NdFeSi [P4/nmm] (-4.5% (001) biaxial strain) was studied in DFT-PBE (remark: doubtful), where its average DOS within approximately ±0.2 eV of the Fermi level equals 1.960 states/eV per atom, its spin polarization near EF equals 61.19 %, its maximum atom-resolved spin moment equals 3.043 Bohr magnetons, its strain energy per atom equals 44.98 meV/atom and its avg. in-plane stress (+ = tension) equals -7.132 GPa.
ordered PbTi0.5Hf0.5O3 [P4mm] was studied in SevenNet-0 (machine-learned potential) (remark: without LO-TO splitting), where its highest Γ-point phonon frequency equals 775 cm-1.
Within DFT-PBEsol, ordered Hf0.5Zr0.5C [P4/mmm] (uniaxial strain ε = -2.4% along [001]) is found to have a lowest ω_opt(Γ) (< 0 if imaginary) of 194.3 cm-1.
Within DFT-PBEsol, FeCoPtNi [Pmm2] (uniaxial strain ε = +0.8% along [010]) is found to have an average DOS within approximately ±0.2 eV of the Fermi level of 1.023 states/eV per atom, a mean carrier speed at the Fermi energy of 2.768 10⁵ m/s, a spin polarization near EF of -60.74 %, a maximum atom-resolved spin moment of 2.751 Bohr magnetons, a strain energy per atom of 0.240 meV/atom and a uniaxial stress σ (positive in tension) of 0.993 GPa.
Within DFT-PBE, NbC [F-43m] is found to have an average volume per atom of 14.2 Å³/atom. Measurements on NbC (Fm-3m) find a volume of 11.16 Å³/atom (diffraction).
Within DFT-PBEsol, alpha-Ta2C [P-3m1] is found to have an average DOS within approximately ±0.2 eV of the Fermi level of 0.233 states/eV per atom and a mean carrier speed at the Fermi energy of 4.379 10⁵ m/s.
Ca2AsBr [P-6m2] was studied in DFT-PBE, where its average volume per atom equals 33.7 Å³/atom.
ZrPbS [P4/nmm] was studied in DFT-PBEsol, where its lattice parameter along the a axis equals 3.971 Å, its unit-cell edge length c equals 8.134 Å, its D_calc equals 8.559 g/cm3, its mean nearest-neighbor separation equals 2.664 Å, its shortest Zr–X distance (X in the first shell) equals 2.593 Å and its first-shell Zr bond distance (max.) equals 3.160 Å.
ordered In0.25Ga0.5Al0.25Sb [R3m] (+1.5% (0001) biaxial strain) was studied in DFT-r2SCAN, where its strain energy per atom equals 4.566 meV/atom and its avg. in-plane stress (+ = tension) equals 1.572 GPa.
Within PET-OMat-S (machine-learned potential), ordered W0.75Mo0.25O3 [P4/mmm] is found to have a lowest ω_opt(Γ) (< 0 if imaginary) of -308.5 cm-1.
Ni6AuHg [P-6m2] (+0.75% (11-20) biaxial strain) was studied in PET-OMat-S (machine-learned potential), where its strain energy per atom equals 0.943 meV/atom and its avg. in-plane stress (+ = tension) equals 1.626 GPa.
zinc-blende SiGe [F-43m] was studied in HSEsol, where its calculated minimum direct band gap equals 2.114 eV.